First-principles data

DFT-HSE06 predicts that the $\mathrm{Te_{S}}$ defect (site 4 of 4) in weissbergite (TlSbS$_2$) (space group P-1) (sublattice concentration 1/16) has a calculated largest energy gap near the Fermi level of 1.399 eV and a calculated E$_{LUMO}$ − E$_{HOMO}$ of 1.399 eV. Experimentally, undoped TlSbS2 (P-1) has a band gap of 1.42 eV (thermal gap, conductivity vs temperature).
DFT-r2SCAN predicts that the $\mathrm{Vac_{Zn}}^{0}$ defect (site 3 of 3) in Zn$_3$HgMg$_2$S$_6$ (space group Cm) (36-atom supercell) has a calculated largest energy gap near the Fermi level of 1.467 eV and a calculated E$_{LUMO}$ − E$_{HOMO}$ of 1.467 eV.
mBJ gives Bi substituting for P in chalcopyrite CdGeP2 (space group I-42d) (1 in 16) a calculated largest energy gap near the Fermi level of 1.311 eV and a calculated E$_{LUMO}$ − E$_{HOMO}$ of 1.311 eV. As measured, undoped CdGeP2 (I-42d) has a band gap of 1.8 eV (0 K).
vdW-DF3-opt1 gives In substituting for Ga in Sr3Ga2P4 (space group C2/c) (1 in 8) a calculated largest energy gap near the Fermi level of 1.001 eV and a calculated E$_{LUMO}$ − E$_{HOMO}$ of 1.001 eV.
DD-r2SCANH gives the $\mathrm{Rb_{i}}^{0}$ defect in LiRbTeCl$_6$ (space group P312) (27-atom supercell) a calculated largest energy gap near the Fermi level of 2.410 eV, a calculated E$_{LUMO}$ − E$_{HOMO}$ of 1.221 eV, a total spin magnetic moment of the cell of 1 μ_B and a maximum spin magnetic moment on a single atom of 0.199 μ_B.
DFT-PBEsol predicts that the $\mathrm{K_{i}}^{0}$ defect in ZrK$_2$F$_6$ (space group C2/c) (54-atom supercell) has a calculated largest energy gap near the Fermi level of 5.724 eV and a calculated E$_{LUMO}$ − E$_{HOMO}$ of 0.052 eV.
HSE06+D3(BJ) gives the $\mathrm{I_{Cl}}$ defect (site 2 of 3) in TiN$_3$Cl$_3$ (space group P-1) (sublattice concentration 1/12) a calculated largest energy gap near the Fermi level of 2.853 eV and a calculated E$_{LUMO}$ − E$_{HOMO}$ of 2.853 eV.
EV93 gives the $\mathrm{Sc_{Ca}}$ defect in Sn$_2$PbCaO$_6$ (space group Amm2) (with 16.7% scandium) a calculated largest energy gap near the Fermi level of 2.026 eV and a calculated E$_{LUMO}$ − E$_{HOMO}$ of 0.000 eV.
DFT-HSE06 gives the $\mathrm{Nb_{Ta}}$ defect in orthorhombic TaLaO$_4$ (sublattice concentration 1/4) a calculated largest energy gap near the Fermi level of 4.812 eV and a calculated E$_{LUMO}$ − E$_{HOMO}$ of 4.812 eV.
DFT-r2SCAN predicts that a two-dimensional structure of W$_2$ZrO$_8$ has a calculated largest energy gap near the Fermi level of 4.117 eV and a calculated E$_{LUMO}$ − E$_{HOMO}$ of 4.117 eV.
DSH predicts that the $\mathrm{Mg_{Zn}}$ defect (site 3 of 3) in Zn$_3$Hg$_4$CdS$_8$ (space group P3m1) (sublattice concentration 1/9) has a calculated largest energy gap near the Fermi level of 1.444 eV and a calculated E$_{LUMO}$ − E$_{HOMO}$ of 1.444 eV.
DFT-r2SCAN predicts that a neutral Fe interstitial in KFeCr2O8 (space group C2/m) (36-atom cell) (remark: not the ground state; doubtful) has a calculated largest energy gap near the Fermi level of 0.600 eV and a calculated E$_{LUMO}$ − E$_{HOMO}$ of 0.080 eV.
HISS+SOC gives an aluminum-on-bismuth substitution (next to 3 S) in sulphotsumoite (Bi3Te2S) (on 1 of 18 sublattice sites) a calculated largest energy gap near the Fermi level of 0.238 eV and a calculated E$_{LUMO}$ − E$_{HOMO}$ of 0.238 eV.
DFT-HSE06 gives S substituting for P in AlP (space group P42/mnm) (1 in 32) a calculated largest energy gap near the Fermi level of 2.401 eV and a calculated E$_{LUMO}$ − E$_{HOMO}$ of 0.000 eV. In experiments on undoped AlP (F-43m), the band gap is 2.45 eV (300 K, indirect absorption edge).
DFT-HSE06 predicts that the $\mathrm{Vac_{Y}}^{0}$ defect in YLaO$_3$ (space group P-6m2) (45-atom supercell) has a calculated largest energy gap near the Fermi level of 3.029 eV, a calculated E$_{LUMO}$ − E$_{HOMO}$ of 0.000 eV, a total spin magnetic moment of the cell of 3 μ_B and a maximum spin magnetic moment on a single atom of 0.223 μ_B.
DFT-HSE06 predicts that the $\mathrm{Li_{i}}^{0}$ defect in Sn$_3$Br$_2$I$_4$ (space group P-3m1) (36-atom supercell) has a calculated largest energy gap near the Fermi level of 2.241 eV and a calculated E$_{LUMO}$ − E$_{HOMO}$ of 0.000 eV.
MS0 gives the $\mathrm{Sb_{Li}}$ defect in layered NbLiO$_2$ (sublattice concentration 1/8) (remark: doubtful) a calculated largest energy gap near the Fermi level of 0.840 eV.
DFT-HSE06 predicts that the $\mathrm{N_{O}}$ defect in ilmenite SnCdO$_3$ (sublattice concentration 1/24) has a calculated largest energy gap near the Fermi level of 2.298 eV, a calculated E$_{LUMO}$ − E$_{HOMO}$ of 2.298 eV, a total spin magnetic moment of the cell of 1 μ_B and a maximum spin magnetic moment on a single atom of 0.737 μ_B. When undoped SnCdO3 (ilmenite, R-3) is measured, the band gap is 3.07 eV.
DFT-HSE06 predicts that AlIn$_2$AsSb$_2$ (space group Pm) has a calculated largest energy gap near the Fermi level of 0.495 eV and a calculated E$_{LUMO}$ − E$_{HOMO}$ of 0.495 eV.
DFT (LDA) gives the $\mathrm{Bi_{Sb}}$ defect in Al$_4$InPSb$_4$ (space group I-4) (sublattice concentration 1/12) (remark: doubtful: the result may owe much to the strain of another method's geometry) a calculated largest energy gap near the Fermi level of 1.048 eV and a calculated E$_{LUMO}$ − E$_{HOMO}$ of 1.048 eV.
RS-DDH predicts that the $\mathrm{Vac_{Cd}}^{0}$ defect (site 3 of 3) in Cd$_5$S$_3$Se$_2$ (space group C2) (30-atom supercell) (remark: doubtful: the moment doesn't fit the electron count, so bands are partly filled on this k-mesh) has a calculated largest energy gap near the Fermi level of 1.425 eV, a calculated E$_{LUMO}$ − E$_{HOMO}$ of 0.000 eV, a total spin magnetic moment of the cell of 1.25 μ_B and a maximum spin magnetic moment on a single atom of 0.453 μ_B.
DFT-HSE06 gives the $\mathrm{Cu_{Mg}}$ defect in SnMg$_2$GeN$_4$ (space group Pmn2$_1$) (sublattice concentration 1/8) (remark: doubtful) a calculated largest energy gap near the Fermi level of 2.194 eV.
HSE12 gives the $\mathrm{K_{Ba}}$ defect (8-fold site) in Sn$_2$Ba$_3$O$_7$ (space group P2/m) (sublattice concentration 1/6) a calculated largest energy gap near the Fermi level of 2.816 eV, a calculated E$_{LUMO}$ − E$_{HOMO}$ of 0.000 eV, a total spin magnetic moment of the cell of 1 μ_B and a maximum spin magnetic moment on a single atom of 0.402 μ_B.
DFT-HSE06 gives the $\mathrm{Vac_{F}}^{0}$ defect (6-fold site) in PdK$_2$CsF$_5$ (space group P4/mbm) (36-atom supercell) a calculated largest energy gap near the Fermi level of 3.277 eV, a calculated E$_{LUMO}$ − E$_{HOMO}$ of 3.277 eV, a total spin magnetic moment of the cell of 1 μ_B and a maximum spin magnetic moment on a single atom of 0.665 μ_B.